crystal, symmetry, system, functional, ionization potential [eV], lab value
Fe2O3(011) surface, "Pnnm, No. 58", -, r²SCAN, 6.0, "Fe2O3 (hematite (alpha, corundum type), R-3c): ionisation energy 6.6 eV (film, photoelectron spectroscopy)"
AuGe6P6(20-1) surface, "C2/m, No. 12", -, r²SCAN, 5.8, -
Magnéli phase V4O7(112) surface, -, -, r²SCAN, 5.2, -
LiNbO3-type MgSnO3(11-20) surface, -, -, r²SCAN, 7.0, -
PtSbAs(100) surface, "P213, No. 198", -, r2SCAN+rVV10, 5.0, -
BaCuInS3(110) surface, "Pna21, No. 33", -, r2SCAN+rVV10, 4.2, -
BiAuCl4, P4122, (001) surface, r²SCAN, 6.7, -
LaReO4(CO3), "P21/c, No. 14", (001) facet, r2SCAN+rVV10, 8.9, -
K3BiTe3(100) surface, "P213, No. 198", -, r2SCAN+rVV10, 4.4, -
Mg4V2O9(10-14) surface, "P-3c1, No. 165", -, r²SCAN, 6.5, -
Zr3N4(0001) surface, "R-3m, No. 166", -, GGA-PBEsol, 5.9, -
PdHf7O16(010) surface, "Cc, No. 9", -, r²SCAN, 7.3, -
BeCO3(01-12) surface, "P3121, No. 152", -, r2SCAN+rVV10, 7.6, -
ZnAlSiN3(110) surface, "I-42d, No. 122", -, r2SCAN+rVV10, 5.9, -
ordered Sn0.75Ge0.25O2(110) surface, "C2/c, No. 15", -, r²SCAN, 7.6, -
NiCoRh4O8(310) surface, "F-43m, No. 216", -, r²SCAN, 5.1, -
BaB2O4, P21/c, (011) surface, r2SCAN+rVV10, 6.3, -
Al2SbAs, Pmn21, (110) surface, r2SCAN+rVV10, 5.3, -
La2Po3(0001) surface, "R-3m, No. 166", -, r²SCAN, 6.0, -
ordered PtBr0.5Cl1.5(010) surface, "Cmc21, No. 36", -, r²SCAN, 6.1, -
CdIn3GeN5(101) surface, "P21, No. 4", -, r²SCAN, 5.3, -
AlCrS3, Cmc21, (010) surface, r2SCAN+rVV10, 6.6, -
AsP, Pnma, (001) surface, r2SCAN+rVV10, 5.1, -
Sr4SnSe2S3(0001) surface, "R-3m, No. 166", -, r²SCAN, 5.5, -
LiBTeO5(100) surface, "P-1, No. 2", -, r²SCAN, 7.4, -
CaMgZnP2(11-1) surface, "P2/m, No. 10", -, r²SCAN, 4.0, -
CuO2(100) surface, "P21/c, No. 14", -, r2SCAN+U+rVV10, 5.8, -
B4O3N2(001) surface, "Cmcm, No. 63", -, r²SCAN, 6.6, -
Sr4LaAsSe4, I4/m, (001) surface, r2SCAN+rVV10, 4.0, -
Al5As3Se3(010) surface, "Cm, No. 8", -, r2SCAN+rVV10, 5.5, -
ZnAlSbTe(11-20) surface, "R3m, No. 160", -, r2SCAN+rVV10, 5.2, -
Al4BiSb3(010) surface, "Pmn21, No. 31", -, r2SCAN+rVV10, 4.8, -